Simulation summary

Formula  Symmetry  System  Theory  Remark  Result  experiment
InSe (indium monoselenide)  #160  two-dimensional crystal, 3-layer slab  revPBE+D3(BJ)  -  electron affinity (EA) 4.5 eV  InSe (layered, R3m): electron affinity = 4.45 eV (few layers)
Pd (palladium)  #225  (111)-oriented surface, film thickness 9.0 Å  r²SCAN  -  electron work function 5.3 eV  work function = 5.55 eV ((111) face)
ordered Mg₀.₅Cd₀.₂₅Zn₀.₂₅O  #123  neutral F interstitial, 32-atom supercell, referenced to the pure elements  r2SCAN+rVV10  -  ΔEf -0.2 eV  -
LiBC5  Amm2  (010) surface, 11.5 Å film  PBEsol+D3(BJ)  doubtful: it includes the strain energy of another functional's geometry  γ_surf 3.8 J m⁻²  -
(110)-oriented RuAl₂Co surface  #225  film thickness 6.2 Å  GGA-PBE  -  DOS near EF (about ±0.2 eV) 1.019 states/eV per atom  -
CoFe  Pm-3m  (110) surface, 3.9 Å film  GGA-PBEsol  doubtful: the cells may differ in a second way, such as a distortion that only some of them made, so their differences needn't come from the stated change  mean nearest-neighbour distance 2.312 Å; film thickness (nucleus to nucleus) 2.278 Å; shortest interatomic contact 2.312 Å  -
Te (tellurium)  #221  -  r²SCAN  -  atomic volume 32 Å3/atom  Te (P3221): volume = 33.77 Å³/atom (diffraction)
NbWTi2O8  Cmmm  neutral O vacancy (next to 2 Ti and 1 W), 24-atom cell  GGA-PBEsol  -  DOS near EF (about ±0.4 eV) 0.466 states/eV per atom  -
(100)-oriented ordered In₀.₅Ga₀.₅P surface  #31  film thickness 6.1 Å  GGA-PBE  -  theoretical band gap 1.2 eV  In0.5Ga0.5P (phase not stated): band gap = 1.83 eV (p-type)
ordered K₀.₅Na₀.₅Al₀.₅Ga₀.₅Te₂  #23  -  rev-vdW-DF2  -  hole conductivity effective mass (directional harmonic mean) 0.543 m_e; alloy formation enthalpy from the I422 parent compounds KNaAl₂Te₄ and KNaGa₂Te₄ 1.049 meV/atom  -
cubic Mo₄GaSe₈  -  neutral Mo on the Se site (4-fold site), 26-atom supercell, referenced to the pure elements  GGA-PBE  doubtful: it includes the strain energy of another functional's geometry  ΔEf 3.8 eV  -
(112̄0)-oriented TiRh surface  #166  film thickness 5.9 Å  GGA-PBEsol  -  γ_surf 2.0 J m⁻²  -
TiCoCu₂  #47  -  GGA-PBEsol  -  magnetization M 0.1 μB per atom  -
rock-salt BaSe  Fm-3m  (110) surface, 13.9 Å film  SCAN  -  IP 4.0 eV  BaSe (cubic, Fm-3m): ionisation energy = 4.7 eV (298 K, photoelectric threshold)
HfZr₂CN₂  #107  -  SevenNet-l3i5 (machine-learned potential)  -  isotropic shear modulus μ (Hill approximation) 133.7 GPa; E_Hill 340.6 GPa; elastic stiffness coefficient c11 418.4 GPa; elastic stiffness coefficient c12 192.8 GPa; elastic stiffness coefficient c13 144.5 GPa; elastic stiffness coefficient c33 458.0 GPa  -
hcp Co  P63/mmc  (0001) surface, 11.9 Å film  GGA-PBE  doubtful: it includes the strain energy of another functional's geometry  γ_surf 2.1 J m⁻²  Co (β (HCP), P63/mmc): mean surface energy = 2.1 J/m²
ordered ZnSe₀.₅Te₀.₅  #156  -  GGA-PBEsol  -  bulk modulus B 56 GPa  -
HfSSe  -  neutral Hf vacancy (next to 1 S and 5 Se) in a sheet, 27-atom cell  r²SCAN  doubtful  IP 6.2 eV  -
In3Ga2P3As2  Cm  Cd substituting for In (site 2 of 3), 1 in 9  GGA-PBE  -  length of lattice vector a 7.194 Å; unit-cell edge length b 4.153 Å; cell parameter along the c axis 17.11 Å; avg. dopant–NN distance (4 neighbors) 2.579 Å; relative variation of the volume per atom -0.309 %  -
CaMgSi  Pnma  (001) surface, 4.1 Å film  LDA  doubtful: it includes the strain energy of another functional's geometry  γ_surf 0.9 J m⁻²  -
Mg₂Cd₃ZnO₆  #12  -  MACE-MPA-0 (machine-learned potential)  -  isotropic shear modulus μ (Hill approximation) 57.40 GPa; E_Hill 151.1 GPa; largest normal-mode wavenumber at the simulation cell's Brillouin-zone center 472.1 cm-1; alloy formation enthalpy from the C2/m parent compounds Mg₅ZnO₆ and Cd₅ZnO₆ 29.34 meV/atom  -
SnSb  I-4m2  (100) surface, 14.9 Å film  MACE-MPA-0 (machine-learned potential)  -  γ_surf 0.3 J m⁻²  -
SnPbS₂  #123  -  HSEsol  doubtful: it includes the strain energy of another functional's geometry  alloy formation enthalpy from the Fm3̄m parent compounds PbS and SnS 20.72 meV/atom  -
rhombohedral molybdenum disulfide  -  neutral Mo on the S site (site 2 of 2), biaxially strained by -1% in the (0001) plane, supercell of 36 atoms, molybdenum-rich  LDA  doubtful: it includes the strain energy of another functional's geometry  ΔEf 3.6 eV  -
(112̄0)-oriented B₂NP surface  #156  film thickness 7.2 Å  GGA-PBEsol  -  γ_surf 0.2 J m⁻²  -
zinc-blende SiGe  F-43m  -  GGA-PBEsol  -  atomic volume 21 Å3/atom  -
(111)-oriented α-iron surface  -  film thickness 10.5 Å  EAM (force field)  -  γ_surf 2.0 J m⁻²  Fe (α (bcc), Im-3m): mean surface energy = 2.2 J/m²
ordered Hf₂AsO₂Br₀.₅Cl₀.₅  #1  -  MACE-MPA-0+D3(BJ) (machine-learned potential)  -  bulk modulus B 126 GPa  -
(001)-oriented CrB-type niobium monoboride surface  -  film thickness 7.9 Å  vdW-DF-C09  doubtful: it includes the strain energy of another functional's geometry  γ_surf 3.8 J m⁻²  -
TiHfCN  P4mm  -  PET-OMAD-S (machine-learned potential)  -  formation energy from the elements -1.5 eV atom⁻¹  -
HfAl  #123  neutral H interstitial, Al-rich environment, 32 atoms per supercell  MACE-MPA-0 (machine-learned potential)  -  ΔEf 0.1 eV  -
TiSiO₄ (titanium orthosilicate)  #216  -  r²SCAN  doubtful  hole conductivity effective mass (directional harmonic mean) 1.651 m_e  -